Calculated properties

alpha-magnesium bismuthide by DFT-LDA -> incompressibility 43 GPa [lab value: bulk modulus 37 GPa (trigonal CaAl2Si2-type, 300 K, equation of state fit to powder XRD)]
SnGeBi4Te8, sheet, +1.2% biaxial strain in its plane by SevenNet-l3i5 (machine-learned potential) -> strain energy 1.515 meV per atom, average in-plane stress σ2D (+ tensile, − compressive) 0.823 N/m
SbVBr8 [P2], -4.5% (010) biaxial strain by PBE+D3(BJ) -> a-axis length 6.133 Å, b lattice parameter 7.975 Å, lattice parameter c 6.267 Å, mass density 4.639 g/cc, mean nearest-neighbour distance 2.473 Å, shortest V–X distance (X in the first shell) 2.316 Å
SrZrPd2As2 [R3m] by DFT (PBEsol) -> mass density 6.994 g/cc, mean nearest-neighbour distance 2.632 Å, a-axis length 4.364 Å, lattice parameter c 23.38 Å, As-site bond distance averaged over the first neighbor shell 2.640 Å
MnPtGa [P63/mmc], ε_[1-100] = +0.5%, uniaxial by DFT (PBEsol) -> net magnetic moment μ 1.1 μB/atom [lab value: unstrained MnPtGa (Ni2In type, P63/mmc): saturation moment per atom 0.8767 μB (powder, 4 K, VSM magnetometry)]
lithium fluoride (LiF) [F-43m], P = 6 GPa by PBE+D4 -> calculated direct gap Eg,dir 8.080 eV [lab value: LiF (Fm-3m) at ambient pressure: band gap 14.2 eV (single crystal, direct)]
Sc3GaO6 [R3], P = 10 GPa by r2SCAN+D3(BJ)-ATM -> mean atomic volume 11 Å³ per atom
GeSi3O8 [C2], -2% uniaxial strain along [001] by DFT (PBEsol) -> longest O–neighbour distance in the first coordination sphere 1.743 Å, average strain perpendicular to the loading direction -0.097 %
CuCdPI [Pmm2], P = 1 GPa by vdW-DF-C09 -> mean atomic volume 26 Å³ per atom
bcc tantalum by r2SCAN meta-GGA -> mean atomic volume 18 Å³ per atom [lab value: volume 18.06 Å³/atom (diffraction)]
β-germanium nitride, +2% (0001) biaxial strain by HSE06@PBE -> calculated bandgap energy 2.7 eV
ordered Ge0.5Sn0.5O2 [Cmmm], ε_[010] = -3%, uniaxial by DFT (PBEsol) (remark: without LO-TO splitting) -> highest Γ-point phonon frequency 819 cm⁻¹
LiAg2O6 [P321] by SevenNet-0 (machine-learned potential) (remark: doubtful: it relaxed to a cell whose proportions differ from the given one's by over 8%; without LO-TO splitting) -> highest Γ-point phonon frequency 497 cm⁻¹
Y2Re4GaGeC2 [Amm2] by WC (remark: doubtful: it includes the strain energy of another functional's geometry) -> formation energy per atom -0.3 eV per atom
InAl2P3 [P3m1], ε_[1-100] = +1%, uniaxial by LAK -> strain energy 0.848 meV per atom, axial stress under uniaxial loading (tensile positive) 1.226 GPa
Hf2SnTiO8 [I-42m] by WC -> formation energy per atom -3.0 eV per atom
Zr3NbO8 [Pmm2] by DFT (PBEsol) -> formation energy per atom -3.3 eV per atom
Ge3Si3N8 [Pm], -1.5% biaxial strain in the (001) plane by DFT (PBEsol) -> strain energy 6.514 meV per atom, average in-plane stress (tensile positive) -6.128 GPa
YGa2N3 [P-3m1] by LDA (VWN)+SOC -> electron band mass 0.27 m0
Fe5Co2Ni3 [P4/mmm] by DFT (PBEsol) -> density of states within about 0.2 eV of the Fermi energy 0.934 states/eV per atom, electron spin polarization in an energy window around EF -29.10 %, maximum local spin moment 2.547 μB
Ti5SnN6 [C2/m], +4.5% (001) biaxial strain by DFT (PBE) -> longest Ti–neighbour distance in the first coordination sphere 2.332 Å, lattice strain perpendicular to the (001) planes -3.267 %
NiSBr, ultrathin sheet, uniaxially strained by +6% along a shortest lattice vector by DFT-LDA -> electron work function 5.6 eV
Bi2OTe2 [P4/nmm] by PBE+D3(BJ) -> mass density 8.238 g/cc, mean nearest-neighbour distance 2.725 Å, a-axis length 4.197 Å, lattice parameter c 15.77 Å, Te-site bond distance averaged over the first neighbor shell 3.031 Å
TiW [Pm-3m], ε_[111] = -1.2%, uniaxial by r2SCAN meta-GGA -> lowest optical phonon frequency at Γ (imaginary shown as negative) 247.7 cm⁻¹
SrAg2Sn2 [I4/mmm] by DFT-LDA -> density of states within about 0.2 eV of the Fermi energy 0.316 states/eV per atom
NbReS4 [P-6m2] by DFT-LDA -> density of states within about 0.2 eV of the Fermi energy 0.773 states/eV per atom
Mg2SO4 [P2/c] by SevenNet-l3i5 (machine-learned potential) (remark: without LO-TO splitting) -> highest Γ-point phonon frequency 1109 cm⁻¹
R8 tin by DFT (PBEsol) -> mass density 6.525 g/cc, mean nearest-neighbour distance 2.847 Å, a-axis length 11.28 Å, lattice parameter c 6.586 Å, average nearest-neighbor distance at the 4-coordinate Sn site 2.873 Å [lab value: Sn (body-centred tetragonal, I41/amd): density 7.28 g/cm³]
TaNbO5 [P2/m], +2.4% biaxial strain in the (001) plane, other dimensions held by optB88-vdW (remark: doubtful) -> hole effective mass (harmonic mean over directions) 4.707 m0
IrCo7 [P-6m2], +3% (0001) biaxial strain by PET-OMat-S (machine-learned potential) -> mean atomic volume 12 Å³ per atom
CdHg2SeTe2 [P3m1] by DFT (PBE) -> mean atomic volume 34 Å³ per atom
ordered GeS0.25Se0.75 [P-1] by HSE06@PBE -> calculated bandgap energy 1.4 eV [lab value: GeS0.25Se0.75 (alloy, Pnma): band gap 1.27 eV (nanostructure, diffuse reflectance)]